Within r2SCAN+rVV10, Re3WSTe7 (#6) is found to have a mass density of 9.268 g cm⁻³, a mean nearest-neighbour distance of 2.635 Å, a unit-cell edge length a of 6.184 Å, a b-axis lattice constant of 3.400 Å, a c-axis lattice parameter of 14.25 Å and an angle β between the conventional lattice vectors a and c of 94.07 deg.

TiSiC2 (#156) (at 12 GPa) was studied in GLLB-SC, where its CBM effective mass equals 1.00 m_0.

Within DFT (PBEsol), AgNaSe (#129) (remark: doubtful) is found to have a modulus of rigidity (Hill average) of 17.51 GPa, an aggregate Young's modulus Y (VRH) of 45.91 GPa, a C11 of 68.49 GPa, a C12 of 21.85 GPa, a C13 of 29.48 GPa and a C33 of 65.65 GPa.

Within DFT (PBEsol), Sn2GeSi2 (#160) is found to have a calculated electronic band gap of 0.00 eV.

Within r2SCAN meta-GGA, SrEuO2 (#10) is found to have an atomic volume of 16.7 Å3/atom.

BiLiO2 (#166) was studied in HSE06@PBE, where its calculated electronic band gap equals 2.15 eV.

Ge2SnSiO8 (#6) (-0.5% biaxial strain in the (001) plane) was studied in DFT (PBEsol), where its direction-averaged hole mass mh (harmonic mean) equals 1.378 m_0, its elastic strain energy equals 0.594 meV per atom and its avg. in-plane stress (+ = tension) equals -1.777 GPa.

SnPbBa2O6 (#123) was studied in SevenNet-l3i5 (machine-learned potential), where its C44 equals 67.29 GPa, its νH equals 0.247, its speed of sound (longitudinal, polycrystalline) equals 5.418 km/s, its shear sound speed (polycrystalline) equals 3.139 km/s and its Debye characteristic temperature from elastic data equals 414.6 K.

Within PBE+D3(BJ), Hf3S5Se (#156) is found to have a direction-averaged hole mass mh (harmonic mean) of 0.301 m_0, a modulus of rigidity (Hill average) of 27.88 GPa, an aggregate Young's modulus Y (VRH) of 67.43 GPa, a C11 of 139.6 GPa and a C12 of 25.68 GPa.

Within r2SCAN+rVV10, Bi2Sb2Se3STe2 (Cm) (remark: doubtful: it includes the strain energy of another functional's geometry) is found to have a ΔEf of -0.26 eV per atom.

tetragonal BaTiO3 (P4mm) (-0.75% biaxial strain in the (001) plane) was studied in PET-MAD-S 1.6 (machine-learned potential), where its atomic volume equals 12.9 Å3/atom. In experiments on unstrained BaTiO3 (P4mm), the volume is 12.86 Å³/atom (diffraction).

Within PET-OMat-S (machine-learned potential), Pb2FeNbO6 (P4/mmm) (+1.6% uniaxial strain along [001]) is found to have an atomic volume of 13.4 Å3/atom.